Computed values

Calculations on intermetallic WNi4Al3 (space group I4/mmm, No. 139) (-2% uniaxial strain along [001]) with HSE06 hybrid DFT yield a density of states N(E) averaged over approximately E_F ± 0.2 eV of 0.311 states/eV per atom. Calculations on intermetallic Mn3CoIn4 (space group P4/mmm, No. 123) with MACE-MPA-0 (machine-learned potential) yield a modulus of rigidity (Hill average) of 34.67 GPa, an aggregate Young's modulus Y (VRH) of 90.49 GPa, an elastic constant C11 of 107.3 GPa, an elastic constant C12 of 59.31 GPa, an elastic constant C13 of 67.73 GPa and an elastic constant C33 of 93.07 GPa. With GGA-PBEsol, we obtain for SrMnAs2 (strontium manganese arsenide) (space group I4/mmm, No. 139) (at 1.5 GPa) an a of 3.916 angstrom, a length of lattice vector c of 21.75 angstrom, a ρ of 5.821 g cm⁻³ and an average nearest-neighbor distance of 2.697 angstrom. Calculations on intermetallic IrCu4Ag (space group P3m1, No. 156) with MACE-MPA-0 (machine-learned potential) yield a volume of 13.6 Å3/atom. With GGA-PBEsol, we obtain for intermetallic Ta8Hg (space group I4/mmm, No. 139) (+2.4% uniaxial strain along [110]) a density of states N(E) averaged over approximately E_F ± 0.2 eV of 0.856 states/eV per atom, a strain energy of 6.373 meV per atom and an axial stress under uniaxial loading (tensile positive) of 4.828 GPa. With HSE06 hybrid DFT, we obtain for Ca7Bi3O2 (space group I4/mmm) (+0.8% biaxial strain in the (001) plane) a volume of 25.6 Å3/atom. Calculations on Sc3Au2Ga (space group P4/mmm) with r2SCAN meta-GGA yield a compression modulus of 104 GPa. Measurements on VNi2 (Immm) find a volume of 11.57 Å³/atom (diffraction). Calculations on Pt2Mo-type VNi2 with WC yield a volume of 11.0 Å3/atom. Calculations on Y3GaSe2 (yttrium gallium selenide) (space group C2/m, No. 12) with r2SCAN meta-GGA yield a density of states N(E) averaged over approximately E_F ± 0.4 eV of 0.362 states/eV per atom and an energy relative to the Immm ordering of 24.28 meV per atom. Calculations on KLiCrO4 (potassium lithium chromium oxide) (space group I-4, No. 82) (+2% biaxial strain in the (001) plane) with r2SCAN+rVV10 (remark: doubtful) yield a harmonic mean of the directional hole effective masses of 6.519 m_e. In the lab, CsBr3 (Pnma) shows a formation enthalpy of -432.6 kJ/mol, or -1.121 eV/atom (298.15 K, National Bureau of Standards evaluation of measurements). Calculations on CsBr3 (space group R-3m) with HSE06 hybrid DFT yield a heat of formation of -1.07 eV atom⁻¹. With HSE06+D3, we obtain for SiBr4 (space group I-43m, No. 217) (remark: doubtful: two programs disagree under rev-vdW-DF2) an a of 7.574 angstrom.